DFT results

According to GGA-PBEsol, orthorhombic BaO2 (Cmcm) (remark: doubtful) has a lattice constant b of 7.967 Å. According to PBE+D3(BJ), orthorhombic SnO (Pmn2_1) (remark: doubtful) has a lattice constant b of 5.722 Å, a lattice constant c of 3.867 Å and a longest distance from O to its first shell of neighbours of 2.169 Å. According to r2SCAN meta-GGA, orthorhombic AgCu5Sn2 (Pmm2) (+1.6% biaxial strain in the (001) plane) (remark: doubtful: the k-mesh, or the interpolation on it, may be too coarse) has a lattice constant b of 5.882 Å, a lattice constant c of 4.676 Å, a shortest distance from Cu to its first shell of neighbours of 2.601 Å and a longest distance from Cu to its first shell of neighbours of 3.253 Å. At the DFT-LDA level, a 2D sheet of GeTe (remark: doubtful) shows a lattice constant b of 10.20 Å. According to GGA-PBE, orthorhombic NaOH (started as P21/m) (remark: doubtful) has a lattice constant b of 11.56 Å. In experiments on it, b = 11.378 Å (294 K, X-ray diffraction, on the paper's own axes). At the GGA-PBEsol level, orthorhombic CuSn4 (Ccce) (-1.5% biaxial strain in the (010) plane) (remark: doubtful: the k-mesh, or the interpolation on it, may be too coarse) shows a lattice constant b of 11.91 Å, a density of 7.835 g/cm³, a mean distance to the nearest neighbour of 2.735 Å, a shortest distance from Cu to its first shell of neighbours of 2.735 Å, a longest distance from Cu to its first shell of neighbours of 2.749 Å and a strain normal to the (010) plane of 0.787 %. According to GGA-PBE, a 2D sheet of ordered As2Se1.5S1.5 (+2% uniaxial strain along a shortest lattice vector) has a lattice constant b of 11.67 Å, a mean distance to the nearest neighbour of 2.332 Å, a height between the outermost atoms of 2.741 Å, a shortest distance from As to its first shell of neighbours of 2.279 Å, a longest distance from As to its first shell of neighbours of 2.451 Å and a transverse strain in the plane of -0.434 %. At the PBE+D3(BJ) level, monoclinic ScTaCl8 (P2) (-1% biaxial strain in the (001) plane) (remark: doubtful) shows a lattice constant b of 7.220 Å and a lattice constant c of 6.257 Å. According to r²SCAN+rVV10, orthorhombic B4N3Sb (Amm2) (remark: doubtful) has a lattice constant b of 13.63 Å. According to r2SCAN meta-GGA, thortveitite-type Mn2V2O7 (+1% biaxial strain in the (100) plane) has a lattice constant b of 8.808 Å, a lattice constant c of 5.060 Å, a density of 3.901 g/cm³, a mean distance to the nearest neighbour of 1.799 Å, a shortest distance from Mn to its first shell of neighbours of 2.061 Å and a strain normal to the (100) plane of -1.091 %. When Mn2V2O7 (C2/m) is measured, a = 6.71, b = 8.726, c = 4.97 Å (on the paper's own axes). When unstrained Mn2V2O7 (thortveitite type, C2/m) is measured, the density is 3.8 g/cm³ (X-ray). According to GGA-PBEsol, α-Ga (remark: doubtful) has a lattice constant b of 7.632 Å. Measurements on it find a = 4.521, b = 7.662, c = 4.527 Å (293 K, on the paper's own axes). According to rev-vdW-DF2, TiSnSe4 (P2/m) has a lattice constant b of 3.660 Å, a lattice constant c of 6.663 Å, a density of 5.526 g/cm³, a mean distance to the nearest neighbour of 2.608 Å and a β of the conventional cell of 90.03 °. According to DFT-LDA, AuCuO (Cmme) (remark: doubtful) has a lattice constant b of 6.843 Å and a longest distance from O to its first shell of neighbours of 2.023 Å. At the r2SCAN meta-GGA level, triclinic ordered Si0.5Ge0.5O2 (P1) (at 4 GPa) (remark: doubtful) shows a lattice constant b of 7.285 Å. According to GGA-PBE, monoclinic InCu3O2 (P2) has a lattice constant b of 4.394 Å, a lattice constant c of 9.691 Å, a density of 5.779 g/cm³, a mean distance to the nearest neighbour of 1.942 Å and a β of the conventional cell of 101.6 °. According to GGA-PBEsol, α-BiB3O6 (-2.4% uniaxial strain along [001]) (remark: doubtful) has a lattice constant b of 5.149 Å. When BiB3O6 (monoclinic, C2) is measured, a = 7.116, b = 4.993, c = 6.508 Å (crystal structure from earlier work, on the paper's own axes). According to GGA-PBEsol, monoclinic ordered Sn0.25Si0.75O2 (C2) (remark: doubtful) has a lattice constant b of 7.181 Å. According to rev-vdW-DF2, monoclinic Ge4SSeTe2 (Pm) (at 3 GPa) has a lattice constant b of 3.950 Å, a density of 5.860 g/cm³, a mean distance to the nearest neighbour of 2.608 Å, a shortest distance from Te to its first shell of neighbours of 2.741 Å and a change in volume of -8.664 %. At the PBE+D3(BJ) level, beta-ReCl4 (P2/c) (remark: doubtful) shows a lattice constant b of 6.535 Å. When ReCl4 (P2/c) is measured, a = 6.362, b = 6.273, c = 12.165 Å (X-ray diffraction, on the paper's own axes). At the GGA-PBE level, monoclinic TiVO4 (P2_1/m) (-4.5% biaxial strain in the (100) plane) shows a lattice constant b of 3.545 Å and a lattice constant c of 8.615 Å. At the GGA-PBE level, orthorhombic Ti2HfMoSi4 (Pmm2) (at 2 GPa) (remark: doubtful) shows a lattice constant b of 7.510 Å, a lattice constant c of 4.538 Å, a shortest distance from Si to its first shell of neighbours of 2.555 Å and a longest distance from Si to its first shell of neighbours of 3.107 Å. According to GGA-PBEsol, monoclinic Sc2Te3 (C2/c) (+1% biaxial strain in the (001) plane) has a lattice constant b of 7.356 Å, a lattice constant c of 7.423 Å, a density of 6.194 g/cm³, a mean distance to the nearest neighbour of 2.901 Å, a shortest distance from Sc to its first shell of neighbours of 2.894 Å and a longest distance from Sc to its first shell of neighbours of 3.029 Å. Experimentally, unstrained Sc2Te3 (hexagonal) has a density of 5.29 g/cm³ (298 K). At the GGA-PBE level, orthorhombic Na3HfF8 (Cmcm) (remark: doubtful) shows a lattice constant b of 14.47 Å and a mean distance from the Hf site to its 6 nearest neighbours of 2.023 Å. At the rev-vdW-DF2 level, monoclinic PtPdSe2S2 (P2_1) (+3% uniaxial strain along [100]) (remark: doubtful) shows a lattice constant b of 7.580 Å. At the GGA-PBEsol level, orthorhombic AgAuTe (Cmcm) shows a lattice constant b of 8.593 Å, a lattice constant c of 7.760 Å, a density of 9.789 g/cm³ and a mean distance to the nearest neighbour of 2.693 Å. At the r²SCAN+rVV10 level, monoclinic Ge2OF2 (C2/m) (-1.5% biaxial strain in the (001) plane) (remark: doubtful: two programs disagree under rev-vdW-DF2) shows a lattice constant b of 7.556 Å, a mean distance to the nearest neighbour of 1.914 Å and a longest distance from Ge to its first shell of neighbours of 1.931 Å. At the PBE+D3(BJ) level, orthorhombic SiTiN2F2 (Cmmm) (remark: doubtful) shows a lattice constant b of 7.557 Å.